DFT results

CdSe (C2) by r²SCAN -> V/N 25.4 A^3/atom [measured: CdSe (P63mc): volume 28.05 Å³/atom (diffraction)]
AlInSe2 (C2/c), (001) surface, 17.2 Å thick film by PET-OMat-S (machine-learned potential) -> surface energy 0.34 J/m^2
La2Pt3AuSi4 (P-4m2), neutral La interstitial, 30-atom cell by r²SCAN -> DOS within ~0.4 eV of EF 0.338 states/eV per atom
TaHfC2 (P3m1), Zr substitutional on Hf (Zr_Hf) (site 1 of 3), 1 of 9 replaced by r²SCAN (remark: doubtful) -> substitution energy 0.27 eV
beta-molybdenum diboride, Br substitutional on B (Br_B) (site 1 of 2), 1 of 16 replaced by HSE -> DOS within ~0.4 eV of EF 0.199 states/eV per atom
Zn3CdS2Se2 (Cm), (010) surface, 7.9 Å thick film by r²SCAN+D4 -> calculated direct band gap 2.447 eV
Ta3W (R-3m), (0001) surface, 3.8 Å film by HSE -> DOS within ~0.2 eV of EF 0.585 states/eV per atom
Zr2Sc2O7 (C2/m), (110) surface, 5.3 Å thick film by r²SCAN+rVV10 (remark: doubtful: it includes the strain energy of another functional's geometry) -> surface energy 1.24 J/m^2
Ti3WRu4 (R-3m) by HSE12s -> calculated E_gap 0.00 eV
WZrPdSe6, neutral W on the Se site (W_Se) (site 3 of 6) in a sheet, 27-atom simulation cell by r²SCAN -> DOS within ~0.4 eV of EF 0.279 states/eV per atom
La2GeI2 (R-3m), free-standing 2D crystal, 3-layer-thick film by HSE06+D3 -> E_vac − E_VBM 5.17 eV
TiNb2C (P63/mmc) by vdW-DF -> DOS within ~0.2 eV of EF 1.130 states/eV per atom
Mo2VTaO11 (R3m), free-standing 2D crystal, 2-layer-thick film by r²SCAN+D3(BJ) (remark: doubtful) -> E_vac − E_VBM 9.12 eV
Al2InNAs2 (P3m1), (11-20) surface, 7.7 Å thick film by PET-OMat-S (machine-learned potential) -> surface energy 0.61 J/m^2
AlGdH6 (R-3m) by GGA-PBEsol -> V/N 8.4 A^3/atom
WNbTa2S8 (P-6m2), Fe substitutional on W (Fe_W), 1 of 4 replaced by r²SCAN+rVV10 -> DOS within ~0.4 eV of EF 0.383 states/eV per atom, spin polarization near the Fermi level -42.81 %, net spin magnetic moment per cell 6.784 μ_B, highest spin moment of any atom 2.715 μ_B